DFT results

r²SCAN gives orthorhombic V2Al (Fmmm, no. 69) a polycrystalline longitudinal sound velocity of 7.242 km/s, a polycrystalline shear wave velocity of 3.889 km/s and a Debye temperature from elastic constants of 538.8 K.
PET-OMAD-S (machine-learned potential) predicts that HfZn7 (Fm-3m) has a polycrystalline longitudinal sound velocity of 4.043 km/s, a polycrystalline shear wave velocity of 1.918 km/s and a Debye temperature from elastic constants of 258.6 K.
GFN1-xTB (tight binding) gives cubic Rh7Zn (Fm-3m, no. 225) a polycrystalline longitudinal sound velocity of 4.884 km/s, a polycrystalline shear wave velocity of 2.637 km/s and a Debye temperature from elastic constants of 362.9 K.
GGA-PBEsol predicts that orthorhombic CoCu5 (Cmmm, no. 65) (pressurized to 5 GPa) has a polycrystalline longitudinal sound velocity of 5.512 km/s, a polycrystalline shear wave velocity of 2.688 km/s and a Debye temperature from elastic constants of 405.9 K.
PET-OMat-S (machine-learned potential) predicts that tetragonal InGa3P2Sb2 (I-4m2, no. 119) has a polycrystalline longitudinal sound velocity of 4.290 km/s, a polycrystalline shear wave velocity of 2.417 km/s and a Debye temperature from elastic constants of 267.5 K.
PET-OMAD-S (machine-learned potential) gives cubic Zr5SnN8 (F-43m, no. 216) a polycrystalline longitudinal sound velocity of 7.291 km/s, a polycrystalline shear wave velocity of 3.929 km/s and a Debye temperature from elastic constants of 550.3 K.
PET-OMat-S (machine-learned potential) gives cubic CaTiIrAl (F-43m, no. 216) a polycrystalline longitudinal sound velocity of 4.696 km/s, a polycrystalline shear wave velocity of 2.181 km/s and a Debye temperature from elastic constants of 284.2 K.
PET-OMAD-S (machine-learned potential) gives cubic Pb2ZnWO6 (Fm-3m, no. 225) a polycrystalline longitudinal sound velocity of 4.601 km/s, a polycrystalline shear wave velocity of 2.167 km/s and a Debye temperature from elastic constants of 311.4 K.
PET-OMat-S (machine-learned potential) predicts that cubic Y3PbB (Pm-3m, no. 221) has a polycrystalline longitudinal sound velocity of 4.602 km/s, a polycrystalline shear wave velocity of 2.905 km/s and a Debye temperature from elastic constants of 322.6 K.
HSE gives cubic Rh7Cd (Fm-3m, no. 225) a polycrystalline longitudinal sound velocity of 5.905 km/s, a polycrystalline shear wave velocity of 3.282 km/s and a Debye temperature from elastic constants of 450.7 K.
r²SCAN predicts that Heusler Co2MnGa (Fm-3m, no. 225) has a polycrystalline longitudinal sound velocity of 6.025 km/s, a polycrystalline shear wave velocity of 3.385 km/s and a Debye temperature from elastic constants of 497.5 K. In experiments on Co2MnGa (Fm-3m), the Debye temperature is 360 K (L21 full Heusler, single crystal, calorimetric, specific heat).
GGA-PBEsol gives tetragonal FeCoAl2 (P4/mmm, no. 123) a polycrystalline longitudinal sound velocity of 7.508 km/s, a polycrystalline shear wave velocity of 4.349 km/s and a Debye temperature from elastic constants of 639.1 K.
MACE-MPA-0 (machine-learned potential) predicts that Co3RhAl4 (Im-3m) has a polycrystalline longitudinal sound velocity of 7.183 km/s, a polycrystalline shear wave velocity of 4.091 km/s and a Debye temperature from elastic constants of 589.0 K.
r²SCAN predicts that tetragonal Hf3VFe4 (P4/mmm, no. 123) (remark: doubtful) has a polycrystalline longitudinal sound velocity of 4.404 km/s, a polycrystalline shear wave velocity of 2.501 km/s and a Debye temperature from elastic constants of 335.5 K.
r²SCAN predicts that hexagonal TiC (P63/mmc, no. 194) has a polycrystalline longitudinal sound velocity of 9.734 km/s, a polycrystalline shear wave velocity of 5.672 km/s and a Debye temperature from elastic constants of 848.5 K. In the lab, TiC (Fm-3m) shows a longitudinal speed of sound of 10.03 km/s (298 K), a transverse speed of sound of 6.1 km/s (ceramic, 96% dense, pulse-echo ultrasonic) and a Debye temperature of 860 K (calorimetric).
r²SCAN gives Sc5Co4Sn (P4/mmm) (remark: doubtful: it relaxed to a cell whose proportions differ from the given one's by over 8%) a polycrystalline longitudinal sound velocity of 5.457 km/s, a polycrystalline shear wave velocity of 3.169 km/s and a Debye temperature from elastic constants of 407.0 K.
GFN1-xTB (tight binding) gives cubic RuCu7 (Fm-3m, no. 225) a polycrystalline longitudinal sound velocity of 3.752 km/s, a polycrystalline shear wave velocity of 1.646 km/s and a Debye temperature from elastic constants of 230.3 K.
r²SCAN gives cubic WCu7 (Fm-3m, no. 225) a polycrystalline longitudinal sound velocity of 4.877 km/s, a polycrystalline shear wave velocity of 2.334 km/s and a Debye temperature from elastic constants of 338.7 K.
LDA predicts that cubic LaHg2Cd (Fm-3m, no. 225) (lattice fixed to that of LaHg2Tl) has a polycrystalline longitudinal sound velocity of 2.680 km/s, a polycrystalline shear wave velocity of 1.196 km/s and a Debye temperature from elastic constants of 137.3 K.
GGA-PBEsol predicts that Mn5B6 (Cmmm) (spins ferromagnetic) has a polycrystalline longitudinal sound velocity of 8.865 km/s, a polycrystalline shear wave velocity of 5.254 km/s and a Debye temperature from elastic constants of 872.2 K.
GGA-PBEsol predicts that cubic Ag3SeH (Pm-3m, no. 221) has a polycrystalline longitudinal sound velocity of 3.704 km/s, a polycrystalline shear wave velocity of 1.387 km/s and a Debye temperature from elastic constants of 190.3 K.
MACE-MPA-0 (machine-learned potential) gives cubic IrAu7 (Fm-3m, no. 225) a polycrystalline longitudinal sound velocity of 3.241 km/s, a polycrystalline shear wave velocity of 1.271 km/s and a Debye temperature from elastic constants of 165.3 K.
PET-MAD-S 1.6 (machine-learned potential) gives cubic Hf3TaC4 (Pm-3m, no. 221) a polycrystalline longitudinal sound velocity of 5.933 km/s, a polycrystalline shear wave velocity of 3.598 km/s and a Debye temperature from elastic constants of 516.0 K.
r²SCAN gives tetragonal Mn2SiSe4 (I-42m, no. 121) (remark: doubtful: it relaxed to a cell whose proportions differ from the given one's by over 8%) a polycrystalline longitudinal sound velocity of 3.537 km/s, a polycrystalline shear wave velocity of 1.818 km/s and a Debye temperature from elastic constants of 204.8 K.
MACE-MPA-0 (machine-learned potential) predicts that MgZr3N (Pm-3m) has a polycrystalline longitudinal sound velocity of 6.103 km/s, a polycrystalline shear wave velocity of 3.382 km/s and a Debye temperature from elastic constants of 423.9 K.
r²SCAN predicts that Ni7Mg (Fm-3m) (remark: doubtful) has a polycrystalline longitudinal sound velocity of 6.001 km/s, a polycrystalline shear wave velocity of 3.239 km/s and a Debye temperature from elastic constants of 483.4 K.
SevenNet-l3i5 (machine-learned potential) predicts that Sc3TiO (Pm-3m) (remark: not the ground state) has a polycrystalline longitudinal sound velocity of 6.247 km/s, a polycrystalline shear wave velocity of 3.164 km/s and a Debye temperature from elastic constants of 403.6 K.
GGA-PBEsol predicts that tetragonal TiAlCo2 (P4/mmm, no. 123) has a polycrystalline longitudinal sound velocity of 6.880 km/s, a polycrystalline shear wave velocity of 3.733 km/s and a Debye temperature from elastic constants of 542.7 K.
MACE-MPA-0 (machine-learned potential) predicts that CaPb3 (Pm-3m) has a polycrystalline longitudinal sound velocity of 2.476 km/s, a polycrystalline shear wave velocity of 1.283 km/s and a Debye temperature from elastic constants of 137.1 K.
SevenNet-0 (machine-learned potential) gives L12 Cu3Au (Pm-3m) a polycrystalline longitudinal sound velocity of 4.024 km/s, a polycrystalline shear wave velocity of 1.811 km/s and a Debye temperature from elastic constants of 255.8 K. Experimentally, it has a Debye temperature of 284 K.
r²SCAN predicts that L11 AgSbTe2 has a polycrystalline longitudinal sound velocity of 3.347 km/s, a polycrystalline shear wave velocity of 1.658 km/s and a Debye temperature from elastic constants of 181.8 K. Measurements on AgSbTe2 (alloy, Fm-3m) find a longitudinal speed of sound of 2.758 km/s (97% dense, ultrasonic pulse-echo) and a transverse speed of sound of 1.629 km/s (97% dense, ultrasonic pulse-echo).
SevenNet-l3i5 (machine-learned potential) gives Nb6NiPt (Pm-3) a polycrystalline longitudinal sound velocity of 5.147 km/s, a polycrystalline shear wave velocity of 2.196 km/s and a Debye temperature from elastic constants of 286.5 K.